LiBaVO4 in Cc, No. 9; HSE06; theoretical direct band gap: 5.65 eV
CaMnSn in P4/nmm, No. 129; PBE; magnetic moment: 0.00 μ_B/atom
BaLaAgFeO5 in Pmmm, No. 47; r2SCAN+U; largest atom-resolved magnetic moment: 3.66 Bohr magnetons; saturation magnetization: 0.00 T; magnetic energy difference ΔE = E_other − EFM (lowest-energy other order): -68 meV per magnetic atom
Ca3Zn2P2H4 in I4/mmm, No. 139; PBE; ρ: 3.12 g/cm^3; decomposition energy (negative if stable): 20 meV per atom; atomisation energy per atom: 2.80 eV/atom
TaNiIr2 in Cmcm, No. 63; r²SCAN; magnetic moment: 0.16 μ_B/atom
AgCu(SeO3)2 in P2_1/m, No. 11; r²SCAN; magnetic moment: 0.00 μ_B/atom
LaFeMoO6 in P2_1/m, No. 11; r2SCAN+U; V/N: 13.1 Å³/atom
Ta3O4 in P-1; r²SCAN; magnetic moment: 0.00 μ_B/atom
OsO3F2 in Ima2, No. 46; r2SCAN+rVV10; ρ: 5.08 g/cm^3; decomposition energy (negative if stable): 25 meV per atom; atomisation energy per atom: 4.48 eV/atom
CaMn2O4 in Fddd; r²SCAN; magnetic moment: 0.00 μ_B/atom
TlCu7Se4 in Cm; r²SCAN; magnetic moment: 0.00 μ_B/atom
Nd2Zr2O7 in Fd-3m, No. 227; r²SCAN; V/N: 14.0 Å³/atom; vs measured: volume = 13.86 Å³/atom (diffraction)